{"compound": "PtFe", "space_group": "Pm-3m, cubic", "method": "DFT-r2SCAN", "remark": "not the ground state", "net magnetization [μB per atom]": 1.81, "observed": "PtFe (P4/mmm): saturation moment per atom = 1.7 μB (magnetization)"}
{"compound": "ordered AgAl0.5Ga0.5Te2", "space_group": "I-4, tetragonal", "method": "MS2", "calculated energy band gap [eV]": 1.04}
{"compound": "PdS2", "space_group": "Pa-3", "system": "on the lattice of PdSe2", "method": "DFT-PBE", "DOS within ~0.4 eV of E_F [states/eV per atom]": 0.627}
{"compound": "wurtzite InAs", "space_group": "P63mc", "system": "-4.5% biaxial strain in the (0001) plane, other dimensions held", "method": "DFT-PBE", "remark": "without LO-TO splitting", "maximum zone-center phonon frequency (no LO-TO splitting) [1/cm]": 226, "observed": "InAs (P63mc): highest zone-centre phonon = 217.2 cm⁻¹ (nanostructure, 78 K, Raman scattering)"}
{"compound": "beta1-NiZn", "system": "biaxially strained by +1% in the (001) plane", "method": "DFT-PBE", "a [Å]": 2.738, "lattice constant c [Å]": 3.240, "volumetric mass density [g/cc]": 8.482, "mean nearest-neighbor separation [Å]": 2.524, "smallest first-neighbour distance of nickel [Å]": 2.524, "d_max from Ni to its first coordination shell [Å]": 2.738, "observed": "unstrained NiZn (L1_0, P4/mmm): a = 3.87 Å (face-centred tetragonal cell)"}
{"compound": "CuAuO2", "space_group": "R-3m, rhombohedral", "method": "DFT-PBE", "atomic volume [Å³ per atom]": 12.2}
{"compound": "AlGaCuS4", "system": "atomically thin sheet", "method": "optB88-vdW", "formation enthalpy [eV atom⁻¹]": -0.77}
{"compound": "MnFePdNi5", "space_group": "P4/mmm", "method": "DFT-PBEsol", "atomic volume [Å³ per atom]": 11.3}
{"compound": "AlSb", "space_group": "Cmcm", "system": "-3% uniaxial strain along [010]", "method": "PET-OMat-S (machine-learned potential)", "atomic volume [Å³ per atom]": 24.0, "observed": "unstrained AlSb (F-43m): volume = 28.86 Å³/atom (diffraction)"}
{"compound": "VPt2Si3", "space_group": "Pmc2_1, orthorhombic", "method": "DFT-PBE", "a [Å]": 3.493, "lattice parameter b [Å]": 9.154, "lattice constant c [Å]": 5.458}
{"compound": "rock-salt GeC", "space_group": "Fm-3m, cubic", "system": "+3% biaxial (001) strain at constant perpendicular cell length", "method": "LAK", "calculated energy band gap [eV]": 0.00}
{"compound": "ordered In0.5Ga0.5Se", "space_group": "P3m1, trigonal", "system": "+1.5% biaxial (0001) strain at constant perpendicular cell length", "method": "PBE+D3(BJ)", "total energy per atom referenced to zero strain [meV/atom]": 3.167, "direction-averaged in-plane stress σ_ip (positive for tension) [GPa]": 1.371}
{"compound": "CuI", "system": "sheet, +3% uniaxial strain in its plane, at right angles to a shortest lattice vector, other dimensions held", "method": "HSEsol", "conduction band minimum below the vacuum level [eV]": 2.45}
{"compound": "Ni20Zn2GaB6", "space_group": "Fm-3m, cubic", "method": "DFT-PBE", "atomic volume [Å³ per atom]": 9.9}
{"compound": "AgGaSn2O6", "space_group": "R3, rhombohedral", "method": "SevenNet-0 (machine-learned potential)", "remark": "without LO-TO splitting", "maximum zone-center phonon frequency (no LO-TO splitting) [1/cm]": 632}
{"compound": "zinc-blende SnC", "space_group": "F-43m", "method": "PET-OMat-S (machine-learned potential)", "formation enthalpy [eV atom⁻¹]": 0.75}
{"compound": "W2STe3", "space_group": "P3m1", "method": "rev-vdW-DF2", "volumetric mass density [g/cc]": 9.284, "mean nearest-neighbor separation [Å]": 2.637, "a [Å]": 3.438, "lattice constant c [Å]": 13.68, "average distance from the W site to its 6 nearest neighbors [Å]": 2.661}
{"compound": "IrCoGeSi", "space_group": "P2_1, monoclinic", "system": "biaxially strained by +3% in the (001) plane", "method": "DFT-PBE", "a [Å]": 4.849, "lattice parameter b [Å]": 4.797, "lattice constant c [Å]": 4.625, "volumetric mass density [g/cc]": 10.86, "mean nearest-neighbor separation [Å]": 2.381, "smallest first-neighbour distance of silicon [Å]": 2.356}
{"compound": "ordered Sn0.25Ge0.25Si0.5O2", "space_group": "Cmmm, orthorhombic", "system": "biaxially strained by +1.6% in the (001) plane", "method": "RPBE+D3", "CBM effective mass [mₑ]": 0.28}
{"compound": "SnP2", "space_group": "Pa-3", "method": "MACE-MPA-0 (machine-learned potential)", "remark": "without LO-TO splitting", "maximum zone-center phonon frequency (no LO-TO splitting) [1/cm]": 432}
{"compound": "ZnGeI6", "system": "atomically thin sheet", "method": "DFT (LDA)", "conduction band minimum below the vacuum level [eV]": 5.81}
{"compound": "rock-salt PbTe", "space_group": "Fm-3m", "system": "+0.75% uniaxial strain along [111]", "method": "DFT-PBE", "remark": "without LO-TO splitting", "maximum zone-center phonon frequency (no LO-TO splitting) [1/cm]": 25, "observed": "unstrained PbTe (rock salt, Fm-3m): highest zone-centre phonon = 18 cm⁻¹ (5 K, optical spectroscopy)"}
{"compound": "GaBi", "space_group": "R-3m", "method": "MACE-MPA-0 (machine-learned potential)", "atomic volume [Å³ per atom]": 27.3}
{"compound": "PtPd2NiGe4", "space_group": "Pm, monoclinic", "system": "uniaxially strained by -0.5% along [100]", "method": "DFT-PBE", "atomic volume [Å³ per atom]": 16.0}
{"compound": "GaAlCO", "space_group": "P3m1, trigonal", "method": "MACE-MPA-0 (machine-learned potential)", "remark": "doubtful: it relaxed to a cell whose proportions differ from the given one's by over 8%", "formation enthalpy [eV atom⁻¹]": -0.93}
{"compound": "WSSe", "space_group": "Imm2, orthorhombic", "method": "DFT-PBE", "calculated energy band gap [eV]": 0.86, "observed": "WSSe (P3m1): optical gap = 1.9 eV (film, 1 layer, 0 K, photoluminescence)"}
{"compound": "AlVC2", "space_group": "P3m1", "method": "DFT-PBEsol", "DOS within ~0.4 eV of E_F [states/eV per atom]": 0.360, "spin polarisation of the electronic states near the Fermi level [%]": 10.28, "largest local spin magnetic moment μ_spin [Bohr magnetons]": 0.241}
{"compound": "zinc-blende Si0.5Ge0.5", "method": "DFT-PBE", "isotropic shear modulus μ (Hill approximation) [GPa]": 56.22, "VRH Young's modulus [GPa]": 134.6, "structural energy difference relative to the Imm2 form [meV/atom]": 3.71, "VRH Poisson's ratio": 0.197, "empirically predicted hardness H_V [GPa]": 8.490}
{"compound": "La3YSc4O12", "space_group": "Im-3m", "method": "DFT (LDA)", "calculated energy band gap [eV]": 2.59}
{"compound": "vacancy-ordered double perovskite Cs2SnCl6", "space_group": "Fm-3m, cubic", "system": "uniaxially strained by +2.4% along [001]", "method": "PBEsol+D3(BJ)", "remark": "doubtful", "hole conductivity effective mass (directional harmonic mean) [mₑ]": 1.642}
{"compound": "PtO2", "system": "atomically thin sheet", "method": "HSE06@PBE", "ionisation energy [eV]": 8.05}
{"compound": "ZrCrCSi", "space_group": "R3m, rhombohedral", "method": "DFT-PBEsol", "volumetric mass density [g/cc]": 5.814, "mean nearest-neighbor separation [Å]": 2.192, "a [Å]": 3.102, "lattice constant c [Å]": 18.85, "average distance from the Zr site to its 3 nearest neighbors [Å]": 2.255}